DFT results

sinoite (disilicon dinitride oxide), +1.2% biaxial strain in the (010) plane; PBEsol; strain energy 3.389 meV/atom; average in-plane stress (tensile positive) 3.988 GPa
MgAl2O4 spinel (space group Fd-3m); MACE-MPA-0 (machine-learned potential); average volume per atom 9.7 Å³ per atom [measured: volume 9.87 Å³/atom (diffraction)]
zinc-blende CdS (space group F-43m), -1% uniaxial strain along [111]; PBE (remark: without LO-TO splitting); maximum zone-center phonon frequency (no LO-TO splitting) 220 1/cm [measured: CdS (F-43m): highest zone-centre phonon 246 cm⁻¹ (film, 4.1 nm, 100 K, in situ resonant Raman)]
orthorhombic MnCoF$_{2}$Cl$_{2}$ (space group Cmmm); rSCAN; total magnetic moment per atom 0.33 Bohr magnetons per atom
orthorhombic PbSnTe$_{2}$ (space group Pmma), +0.5% biaxial strain in the (001) plane; PBEsol (remark: doubtful); electronic DOS in a window of about ±0.2 eV centered on the Fermi energy 0.117 states/eV per atom
orthorhombic Ta$_{2}$W$_{2}$C$_{3}$N (space group Fmm2); r²SCAN; electronic DOS in a window of about ±0.2 eV centered on the Fermi energy 0.363 states/eV per atom
Al3P2As (space group Imm2); PBEsol; longitudinal sound velocity v$_{l}$ (polycrystalline) 7.026 km/s; transverse sound velocity v$_{t}$ of the polycrystalline aggregate 3.922 km/s; elastic Debye temperature θ$_{D}$ 469.3 K
monoclinic MnPdOSe (space group Pm), on the lattice of CrPdOSe; r²SCAN; total magnetic moment per atom 0.00 Bohr magnetons per atom
tetragonal ordered PbS$_{0.5}$Te$_{0.5}$ (space group P4/mmm); PBEsol; D$_{calc}$ 7.987 g/cm^3; average distance from each atom to its closest neighbor 3.097 Å; lattice parameter a 4.379 Å; c-axis lattice parameter 6.224 Å; d$_{min}$(Pb–any atom) 3.097 Å
Al2AsSb (space group R3m); PBEsol; lattice parameter a 4.182 Å; c-axis lattice parameter 20.54 Å; D$_{calc}$ 4.014 g/cm^3; average distance from each atom to its closest neighbor 2.515 Å
hexagonal KMnBO$_{3}$ (space group P6$_{3}$/mmc); PBE+U; ΔE$_{f}$ -2.37 eV/atom
monoclinic ordered In$_{0.75}$Ga$_{0.25}$N (space group Pm), +1% uniaxial strain along [010]; r²SCAN; strain energy 0.792 meV/atom; uniaxial stress σ (positive in tension) 1.750 GPa
trigonal GaAl$_{2}$Sb$_{3}$ (space group P3m1); PBE; theoretical direct band gap 0.567 eV
ScAl4BN6 (space group P3m1); r²SCAN; theoretical energy band gap 2.77 eV
TiO2(B) (space group C2/m), -3% uniaxial strain along [010], other dimensions held; r²SCAN; strain energy 12.74 meV/atom; uniaxial stress σ (positive in tension) -11.14 GPa
cubic Ca$_{2}$SnPbO$_{6}$ (space group Fm-3m); WC (remark: doubtful: it includes the strain energy of another functional's geometry); ΔE$_{f}$ -1.84 eV/atom
YSc2In3N6 (space group C2); PBEsol; electron effective mass m* 0.20 m0
Ta5P6 (space group P63/mcm); SevenNet-0 (machine-learned potential); bulk elastic modulus 129 GPa
VNF (space group Cmmm); optB88-vdW (remark: not the ground state); theoretical energy band gap 0.00 eV
hexagonal tungsten(IV) sulfide (space group P6$_{3}$/mmc), +2% biaxial strain in the (0001) plane, other dimensions held; GFN1-xTB (tight binding); lowest q = 0 optical phonon frequency ν$_{opt}$ (minus sign if imaginary) 20.65 1/cm
Ge3SiO8 (space group P2), -1% biaxial strain in the (001) plane; PBE; strain energy 2.768 meV/atom; average in-plane stress (tensile positive) -4.559 GPa
ErCoMnSi2 (space group I-4m2); SevenNet-0 (machine-learned potential) (remark: not the ground state); Hill-averaged shear modulus G$_{H}$ 51.87 GPa; modulus of elasticity (Hill average) 138.1 GPa; C$_{11}$ 187.0 GPa; C$_{12}$ 103.2 GPa; C$_{13}$ 114.2 GPa; C$_{33}$ 192.7 GPa
rhombohedral ZrCrCN (space group R3m), at 5 GPa; CHGNet 0.3.0 (machine-learned potential); average volume per atom 10.2 Å³ per atom
orthorhombic ordered In$_{0.5}$Ga$_{0.5}$P$_{0.25}$As$_{0.5}$Sb$_{0.25}$ (space group Pmm2), +1.6% uniaxial strain along [001]; PBEsol; strain energy 1.169 meV/atom; uniaxial stress σ (positive in tension) 0.938 GPa